When CrSb2 (I4/mcm) is measured, the saturation moment per atom is 0.4 μB (saturation moment). Calculations on CrSb2 (Pnnm) with GGA-PBEsol (remark: not the ground state) yield a magnetic moment per atom of 0.67 μB per atom. With GGA-PBE, we obtain for monoclinic ZrMoSi4 (P2) (uniaxially strained by +0.8% along [001]) an a-axis lattice constant of 4.807 Å, a b of 6.637 Å, a length of lattice vector c of 8.521 Å, a density of 5.488 g cm⁻³, an average nearest-neighbor distance ⟨dNN⟩ of 2.578 Å and a minimum first-shell distance around Zr of 2.646 Å.